Calculated properties

formula	space group	case	theory	remark	result	lab value
intermetallic Mo3IrRuAl3	P3m1	-	r2SCAN+rVV10	-	atomic volume 15.5 A^3/atom	-
intermetallic NiAg8	I4/mmm	-	HSE03	-	calculated band gap 0.00 eV	-
Cs2Cd2OSe2	C2/m	-	DFT-PBEsol	-	harmonic mean of the directional hole effective masses 0.608 mₑ; Hill shear modulus 13.70 GPa; E_VRH 34.74 GPa; Poisson's ratio (Voigt–Reuss–Hill average) 0.268; polycrystalline longitudinal sound velocity 2.796 km s⁻¹; aggregate shear-wave velocity VS 1.574 km s⁻¹	-
CdSiPSb	I212121	-	MACE-MPA-0 (machine-learned potential)	-	E_f -0.03 eV/atom	-
intermetallic WMoRhCu	Pmmm	on the lattice of WMoRhPt	DFT-PBEsol	without LO-TO splitting	ω_max(Γ) 206 cm-1	-
Ge4SnTe5	Immm	-	DFT-r2SCAN	-	atomic volume 27.8 A^3/atom	-
SrAg2Cu	R3m	-	DFT-r2SCAN	-	electrical resistivity at 300 K 12.2 μΩ·cm	-
cesium vanadium nitride (CsVN2)	Fd-3m	-	DFT-r2SCAN	-	E_f -0.97 eV/atom	-
magnesium zinc cadmium oxide (Mg2ZnCd2O5)	Imm2	-	PBEsol+U	-	calculated band gap 0.81 eV	-
ZnAg2SiO4	Pc	-3% biaxial strain in the (001) plane	DFT-HSE06	-	atomic volume 12.9 A^3/atom	unstrained ZnAg2SiO4 (Pc): volume = 12.98 Å³/atom (diffraction)
SrRhSi	P4/nmm	-	optPBE-vdW	-	N(E) within ~0.2 eV of EF 0.530 states/eV per atom	-
hafnium ruthenium iridium silicide (HfRuIrSi2)	I-4m2	-	DFT-r2SCAN	without LO-TO splitting	ω_max(Γ) 557 cm-1	-